crystal; symmetry; system; functional; remark; result; measured
ZrSiC2; Pmc21; -; DFT-LDA; doubtful: it includes the strain energy of another functional's geometry; energy of formation -0.1 eV/atom; -
Ni₂AgSn₆; C2/m, #12; -; r2SCAN meta-GGA; -; density of states within about 0.2 eV of the Fermi level 0.430 states/eV per atom; -
Mg5Zn; Amm2; +1% biaxial strain in the (100) plane; HSE06 hybrid DFT; -; "density of states within about 0.2 eV of the Fermi level 0.323 states/eV per atom; energy relative to the unstrained cell 1.242 meV/atom; mean in-plane stress, positive in tension 0.879 GPa"; -
FePt₃; I4/mmm, #139; -; EAM (force field); -; volume 14 Å³/atom; FePt3 (Pm-3m): volume = 14.42 Å³/atom (diffraction)
Ba₂La₂O₅; P2₁/c, #14; +0.75% biaxial strain parallel to (001); DFT (PBEsol); -; volume 18 Å³/atom; -
CsScS₂; R3̄m, #166; -; AK13; -; mean electron mass 1.06 m_e; -
CsLi₂Cl₃; P4̄m2, #115; -; MN12-SX; -; calculated smallest direct gap 6.284 eV; -
SrMgPd₂Cd; I4̄m2, #119; -; DFT (PBEsol); -; lowest optical phonon at the zone centre (negative if imaginary) 85.03 cm⁻¹; -
MgGeN2; R-3m; -; r2SCAN meta-GGA; -; hole mass (harmonic mean over directions) 0.990 m_e; -
CoPTe; P2₁3, #198; -; DFT (PBEsol); -; energy of formation -0.4 eV/atom; -
La₂LuNiAl₃Ge₂; Amm2, #38; +1% strain applied along the [010] axis; MS-PBEl; -; density of states within about 0.2 eV of the Fermi level 0.479 states/eV per atom; -
Au2CdSiS3Se; Cm; -; DFT (PBEsol); doubtful: two programs disagree under PBEsol; extinction coefficient at 589 nm 0.542; -
FeCo₂Ga₃; P4/mmm, #123; +2% biaxial strain parallel to (001); MVS; doubtful: the cells may be in different spin or electronic states, so their differences needn't come from the stated change; "density of states within about 0.2 eV of the Fermi level 0.795 states/eV per atom; spin polarisation near the Fermi level -37.30 %; largest spin moment on one atom 2.277 μB"; -
C₅P₄; R3c, #161; -; BEEF-vdW; -; mean electron mass 2.24 m_e; -
Si₇C₅Ge₂; R3m, #160; under 2 GPa pressure; GFN1-xTB (tight binding); -; density of states within about 0.4 eV of the Fermi level 0.289 states/eV per atom; -
AlGaS₃; R3m, #160; -; rev-vdW-DF2; -; volume 19 Å³/atom; -
Ti3Cr2C2N3; I4mm; -; DFT (PBEsol); -; net moment 0.3 μB/atom; -
C14H18Br2At2N2; P-1; -1.5% uniaxial strain along [100]; HSE06 hybrid DFT; -; calculated band gap 3.5 eV; -
AgCu₂In₅; Cm, #8; -1.6% biaxial strain parallel to (001); HSE06 hybrid DFT; -; calculated band gap 0.0 eV; -
Zr3Pd2PtIn3; P-62m; -; TASK; -; density of states within about 0.2 eV of the Fermi level 0.301 states/eV per atom; -
Zn₃P₂O₈; P1̄, #2; -2.25% strain along [010], no Poisson relaxation; DFT (PBEsol); -; "hole mass (harmonic mean over directions) 1.697 m_e; energy relative to the unstrained cell 2.278 meV/atom; uniaxial stress, positive in tension -2.933 GPa"; -
SrLaGa₈; C2/m, #12; -; r2SCAN meta-GGA; -; density of states within about 0.2 eV of the Fermi level 0.262 states/eV per atom; -
ordered AuGaTe₀.₂₅Se₁.₇₅; Pm, #6; -; revPBE0; -; calculated smallest direct gap 2.660 eV; -
Pb₂AuCuS₂F₂; P4̄m2, #115; -; LAK; -; energy of formation -1.2 eV/atom; -
FeTeCl₇; P1, #1; under 4 GPa pressure; DFT-LDA; doubtful; mean electron mass 5.57 m_e; -
Zr₅Ir₄Co; P4/mmm, #123; -; vdW-DF; -; net moment 0.1 μB/atom; -
Na4BaAs2; R-3m; -; SevenNet-l3i5 (machine-learned potential); -; lowest optical phonon at the zone centre (negative if imaginary) 53.08 cm⁻¹; -
B₆PN₃Sb₂; P3m1, #156; -; DFT (PBEsol); -; energy of formation 0.2 eV/atom; -
Cr₂NiCu; P4/mmm, #123; -; PET-OMat-S (machine-learned potential); -; bulk modulus 211 GPa; -
ordered Mg₀.₂Hg₀.₄Zn₀.₄Te; C222, #21; -; DFT (PBEsol); doubtful: it relaxed to a cell whose proportions differ from the given one's by over 8%; "hole mass (harmonic mean over directions) 0.107 m_e; energy relative to the I-4m2 order 0.919 meV/atom"; -
CuAg6Sn2; P-62m; -; AM05; doubtful: it includes the strain energy of another functional's geometry; energy of formation 0.1 eV/atom; -
SnGeSi6; C2; C2 order; r2SCAN meta-GGA; -; calculated band gap 0.7 eV; -